| Crystal | Space group | System | Method | Result | experiment |
|---|---|---|---|---|---|
| ordered Ba₀.₅Sr₀.₅Se₀.₅S₀.₅ | #160 | temperature: 300, carriers: electrons, doping: 19 | r²SCAN's bands with HSE06's correction to the gap (with spin-orbit coupling) | computed band gap with spin-orbit coupling 2.90 eV | - |
| calcium dibromide | #59 | treated as non-magnetic | r²SCAN+rVV10 | density 3.46 g/cm³; cohesive energy 3.96 eV/atom | CaBr2 (Pnnm): cohesive energy = 257.3 kcal/mol (experimental atomization energy per formula unit); CaBr2 (orthorhombic, Pnnm): density = 3.353 g/cm³ (298 K) |
| In₂GeP₂ | #160 | - | DFT-r2SCAN | formation energy -0.23 eV per atom | - |
| K5AgBi2 | R-3m | - | r²SCAN+rVV10 | density-of-states mass of the electrons 0.16 mₑ; electron mass in the lightest direction 0.14 mₑ; electron mass in the heaviest direction 0.18 mₑ; electrons' distance to the next band at their edge 1.99 eV; density-of-states mass of the holes 5.94 mₑ; hole mass in the lightest direction 1.56 mₑ | - |
| SrAcPt₂P₂ | #4 | - | r²SCAN, from the Fermi surface | mean plasma frequency 2.49 eV | - |
| ordered Ba₀.₅Sr₀.₅HfO₃ | #121 | - | a learned potential, harmonic, on a structure that the potential relaxed and DFT didn't | lowest optical phonon at Γ (negative if imaginary) by a learned potential -36 cm⁻¹; highest phonon at Γ without the LO shift by a learned potential 832 cm⁻¹; lowest phonon among the waves that double the cell (negative if imaginary) by a learned potential 37 cm⁻¹; most imaginary phonon (negative, or 0 if there is none) by a learned potential -36 cm⁻¹; top of the phonon spectrum by a learned potential 832 cm⁻¹ | - |
| ordered Mg₀.₅Hg₀.₅Pd | #123 | - | DFT-r2SCAN | computed band gap 0.00 eV | - |
| K₂Cu₂HfTe₄ | #21 | - | r²SCAN, of the electrons alone, at long wavelengths | birefringence 0.240; refractive index 2.510 | - |
| NbMo₂ReTe₈ | #25 | - | rev-vdW-DF2 | volume 25.6 Å³ per atom | - |
| LiTcN₂ | #194 | - | DFT-r2SCAN | density 6.05 g/cm³; energy above competing phases 6 meV/atom; cohesive energy 4.94 eV/atom | - |
| 1T-NbTe2 | P-3m1 | - | r²SCAN+rVV10 | volume 27.1 Å³ per atom | NbTe2 (C2/m): volume = 26.20 Å³/atom (diffraction) |
| LaPdGe₃ | #107 | - | DFT-r2SCAN | formation energy -0.71 eV per atom | - |